DFT results

1. trigonal ThCs2I6 [P-3m1]: r2SCAN+D4 average volume per atom 48 Å³ per atom
2. atokite (SnPd3), ε_biax = +1.5% in the (111) plane: DFT (r2SCAN) average volume per atom 16 Å³ per atom; vs measured: unstrained SnPd3 (Pm-3m): volume = 15.71 Å³/atom (diffraction)
3. trigonal ordered HgS0.75Te0.25 [P3m1]: PET-OMAD-S (machine-learned potential) Voigt–Reuss–Hill shear modulus 12.51 GPa, aggregate Young's modulus Y (VRH) 34.71 GPa, C11 67.98 GPa, C12 46.25 GPa, C13 37.24 GPa, C33 86.25 GPa
4. Ca2CuO3 [Immm]: HSE03 theoretical band gap Eg 0.0 eV; vs measured: band gap = 1.7 eV (electron spectroscopy)